First-principles data

Within hybrid DFT (HSE06), ordered CI6.5Cl2.5 (space group P1) is found to have a calculated minimum direct band gap of 1.91 eV. Within r2SCAN+rVV10, chromium thiochloride (space group P2/c) is found to have a calculated minimum direct band gap of 1.07 eV. Within HSEsol, RaBaTi2Se6 (space group Pmn21) is found to have a calculated minimum direct band gap of 0.23 eV, a ρ of 6.05 g cm⁻³ and an energy relative to competing phases of -7 meV per atom. Within r2SCAN+rVV10, Ca(HSO4)2·H2O (space group C2/c) is found to have a calculated minimum direct band gap of 6.61 eV. CsPO2S (space group P-1) was studied in r2SCAN0, where its calculated minimum direct band gap equals 6.57 eV, its ρ equals 3.22 g cm⁻³ and its energy relative to competing phases equals 8 meV per atom. NaHg2O2I (space group Cccm) was studied in hybrid DFT (HSE06), where its calculated minimum direct band gap equals 3.45 eV. Within hybrid DFT (HSE06), chromic anhydride (space group Cm) is found to have a calculated minimum direct band gap of 2.23 eV. Experimentally, CrO3 (Ama2) has an optical gap of 2.0 eV (crystalline). Within DFT (r2SCAN), trilithium niobate (space group Imma) is found to have a calculated minimum direct band gap of 5.58 eV. Within hybrid DFT (HSE06), In3GaP4 (space group I-42m) is found to have a calculated minimum direct band gap of 1.61 eV. In the lab, In0.75Ga0.25P (P63mc) shows a band gap of 1.6 eV (nanostructure, 10 K, photoluminescence assigned to band-to-band emission). NaScS2 (space group R-3m) was studied in DFT (r2SCAN), where its calculated minimum direct band gap equals 2.82 eV. LiSr2MnH6 (space group Fm-3m) was studied in DFT (PBE), where its calculated minimum direct band gap equals 0.93 eV. NbSeBr (space group P-1) was studied in hybrid DFT (HSE06), where its calculated minimum direct band gap equals 0.78 eV.